DFT results

Task: estimate the r2SCAN result for Sc₃NbPd₁₂ (space group P4/mmm).
Answer: shear modulus 80 GPa and Young's modulus 207 GPa

Q: What does r2SCAN give for TiW₃ (space group Fm-3m)?
A: The shear modulus is 89 GPa and the Young's modulus is 239 GPa.

Task: estimate the r2SCAN+U result for BiCo₂O₆ (space group P-31m).
Answer: shear modulus 86 GPa and Young's modulus 224 GPa

Q: What does r2SCAN+U give for Li3V2(HPO4)2(PO4)2 (space group P1)?
A: The shear modulus is 57 GPa and the Young's modulus is 143 GPa.

Q: What does r2SCAN give for Sc2OsAl (space group P4/mmm)?
A: The shear modulus is 72 GPa and the Young's modulus is 179 GPa.

Q: What does r2SCAN give for Ti₆Ga₂O (space group Fm-3m)?
A: The shear modulus is 60 GPa and the Young's modulus is 159 GPa.

Task: estimate the r2SCAN result for Ca3Sn5 (space group Cmcm).
Answer: shear modulus 20 GPa and Young's modulus 50 GPa

Q: What does r2SCAN give for InAlN₂ (space group Pmc2₁)?
A: The shear modulus is 85 GPa and the Young's modulus is 220 GPa.

Task: estimate the PBEsol result for Cr₂AlC MAX phase (space group P6₃/mmc).
Answer: shear modulus 147 GPa and Young's modulus 355 GPa
In experiments on it, the shear modulus is 116 GPa (sample of density 5.1 g/cm3) and the Young's modulus is 288 GPa.

Q: What does r2SCAN give for MnFe₆Ga₃ (space group P2₁/m)?
A: The shear modulus is 54 GPa and the Young's modulus is 142 GPa.

Task: estimate the r2SCAN result for Th₅Ge₄S (space group I4/m).
Answer: shear modulus 52 GPa and Young's modulus 132 GPa

Q: What does r2SCAN give for Fe₂Ga₃Ge (space group Fd-3m)?
A: The shear modulus is 53 GPa and the Young's modulus is 133 GPa.

Task: estimate the r2SCAN result for Rh2UO6 (space group P42/mnm).
Answer: shear modulus 66 GPa and Young's modulus 180 GPa

Task: estimate the r2SCAN result for HoTaC2 (space group R-3m).
Answer: shear modulus 170 GPa and Young's modulus 409 GPa

Q: What does r2SCAN give for zinc-blende ZnS (space group F-43m)?
A: The shear modulus is 36 GPa and the Young's modulus is 93 GPa.
In experiments on ZnS (F-43m), the shear modulus is 32.3 GPa (sphalerite, isotropic polycrystalline average) and the Young's modulus is 74.5 GPa (Cleartran).

Q: What does r2SCAN give for Nd₃Ni₂Ge₂ (space group Pbcm)?
A: The shear modulus is 34 GPa and the Young's modulus is 90 GPa.